1. hexagonal BN, strained +4.5% in shear between [0001] and [1-100]: evGW@r2SCAN calculated minimum direct band gap 7.112 eV [experiment: BN (hexagonal (h-BN), P63/mmc): smallest direct gap = 6.45 eV (film, doped, 300 K, photocurrent excitation spectroscopy)]
2. Mg2CuGaSe4 [I-42m]: evGW@r2SCAN calculated minimum direct band gap 2.296 eV
3. rhombohedral CaCd<sub>3</sub>ZnTe<sub>5</sub> [R3m]: HSE06 calculated minimum direct band gap 1.749 eV
4. monoclinic Zn<sub>6</sub>S<sub>2</sub>Te<sub>3</sub>Se [Cm]: PBEsol calculated minimum direct band gap 0.422 eV
5. Mg3ZnSn2O8 [P-3m1]: HSE06 calculated minimum direct band gap 3.381 eV
6. rhombohedral In<sub>3</sub>Al<sub>2</sub>P<sub>4</sub>As [R3m], at the lattice parameters of Ga<sub>3</sub>Al<sub>2</sub>P<sub>4</sub>As: HSE06 calculated minimum direct band gap 2.565 eV
7. Mg2CdZnO4 [I-42m], +1.6% biaxial strain in the (001) plane: HSE06 calculated minimum direct band gap 2.991 eV
8. triclinic BaCu<sub>2</sub>SiS<sub>3</sub>Se [P1], at the lattice parameters of BaCu<sub>2</sub>GeS<sub>3</sub>Se: PBEsol calculated minimum direct band gap 1.347 eV
9. rhombohedral RbLaAu<sub>2</sub>Br<sub>6</sub> [R3]: r2SCAN+SOC calculated minimum direct band gap 0.326 eV
10. Ag2InAlS2Se2 [P1]: LDA calculated minimum direct band gap 0.636 eV
11. rhombohedral K<sub>2</sub>PbSe<sub>2</sub>O<sub>8</sub> [R-3m], (11-20) in-plane biaxial strain of -0.8%: PBEsol calculated minimum direct band gap 3.913 eV
12. H2HgNCl [Pmma], -0.5% uniaxial strain along [010]: evGW@r2SCAN calculated minimum direct band gap 5.609 eV